Simulation summary

HoN (Fm-3m) | B3LYP (remark: 4f levels left out) | theoretical band gap: 1.4 eV; vs experimental value: HoN (Fm-3m): smallest direct gap 1.48 eV (film, optical spectroscopy)
full-Heusler Ru2TiSi | PBE0 | volume: 13 Å³/atom
Tb3Fe5O12 (Ia-3d) | revTPSS | isotropic shear modulus: 67.9 GPa | isotropic Young's modulus: 178 GPa | isotropic Poisson's ratio: 0.313 | elastic constant C11: 252 GPa | elastic constant C12: 112 GPa | elastic constant C13: 112 GPa
CaZn2 (Imma, No. 74) | OFR2 | volume: 20 Å³/atom
thallium arsenic selenide (R3m, No. 160) | HSE | theoretical band gap: 1.4 eV; vs experimental value: band gap 1.3 eV
Pb4V2O4(Se2O5)(SeO3)4 (Fdd2) | HSE | theoretical band gap: 3.8 eV
Cu3CdTi4O12 (Im-3, No. 204) | r²SCAN+U | lattice constant a: 7.397 Å; vs experimental value: a = 7.384 Å (ceramic)
CsCu2I3 (Cmcm, No. 63) | BEEF-vdW | volume: 40 Å³/atom; vs experimental value: volume 35.30 Å³/atom (diffraction)
CsLaP4O12 (P21) | HSE | formation energy: -2.6 eV/atom
Ca3Al2Si3O12 (Ia-3d, No. 230) | r²SCAN+rVV10 | formation energy: -3.4 eV/atom; vs experimental value: formation enthalpy -1583.8 kcal/mol (grossular)
ZrTe3O8 (Ia-3), on the r2SCAN+rVV10 structure | r²SCAN | electronic permittivity: 4.51
rhodium(III) sulfide (Pbcn, No. 60) | PBE0 | formation energy: -0.8 eV/atom; vs experimental value: formation enthalpy -0.5447 eV/atom (298 K)